Calculated properties

Compound	Symmetry	Case	Method	Remark	Result	measured
AlTi4N3 MAX phase	-	-2.4% biaxial strain parallel to (0001)	DFT (PBEsol)	-	atomic volume 10.7 Å³/atom	unstrained AlTi4N3 (P63/mmc): volume 11.33 Å³/atom (diffraction)
Nb3Co2NiSi3	P3m1	-	DFT (LDA)	doubtful: it includes the strain energy of another functional's geometry	enthalpy of formation -0.33 eV per atom	-
cubic CuCoIrTi	F-43m, No. 216	-	PBEsol+SOC	-	magnetic moment per atom 0.12 Bohr magnetons per atom	-
monoclinic WOBr3	C2/m, No. 12	-	MS-PBEl	doubtful: it includes the strain energy of another functional's geometry	enthalpy of formation -0.80 eV per atom	WOBr3 (phase not stated): formation enthalpy -527 kJ/mol (single crystal)